DFT results

| Crystal | Symmetry | System | Theory | Remark | Mean atomic volume [Å³/atom] | experimental value |
|---|---|---|---|---|---|---|
| In₂Ga₂PAs₂Sb | Pmm2 | under uniaxial strain of -1.6% in the [001] direction | PBEsol | - | 26.0 | - |
| BaPbZr₂O₆ | Pmm2 | - | MACE-MPA-0 (machine-learned potential) | - | 15.3 | - |
| manganese(II) sulfide | R3̄m | - | CHGNet 0.3.0 (machine-learned potential) | - | 17.1 | MnS (F-43m): volume = 21.95 Å³/atom (diffraction) |
| Pb₂ZrSnO₆ | P4/mmm | - | PET-OMAD-S (machine-learned potential) | - | 13.9 | - |
| ordered AlAs₀.₅Sb₀.₅ | P3m1 | - | PBEsol | - | 26.0 | - |
| EuNi₂As₂ | I4/mmm | +1.6% isotropic strain within the (001) plane | SevenNet-l3i5 (machine-learned potential) | - | 17.4 | - |
| MnFe₂CoB₂ | Cmm2 | - | r2SCAN | doubtful | 9.2 | - |
| NbTeF₂ | P4/mmm | +1.2% isotropic strain within the (001) plane | PBEsol | - | 22.5 | - |
| B2 iron rhodium | - | - | MACE-MPA-0 (machine-learned potential) | - | 13.7 | volume = 13.41 Å³/atom (diffraction) |
| Fe₂CoPd | Cmmm | - | PBEsol | - | 12.1 | - |
| ZrMoN₂ | R3̄m | - | PBE | - | 11.1 | - |
| trimanganese tetraoxide | Fdd2 | under uniaxial strain of -1.6% in the [001] direction | PET-OMat-S (machine-learned potential) | - | 11.9 | unstrained Mn3O4 (I41/amd): volume = 11.16 Å³/atom (diffraction) |
| TiO2-II | Pbcn | -3% uniaxial strain along [010] | SevenNet-0 (machine-learned potential) | - | 10.4 | unstrained TiO2 (P42/mnm): volume = 10.38 Å³/atom (diffraction) |
| AgCuNiIn | F4̄3m | - | LDA | - | 14.2 | - |
| ScBi₂AlO₆ | Imm2 | - | PBE | - | 13.1 | - |
| rutile germania | - | under uniaxial strain of +0.8% in the [100] direction | LDA | - | 9.1 | unstrained GeO2 (P42/mnm): volume = 9.23 Å³/atom (diffraction) |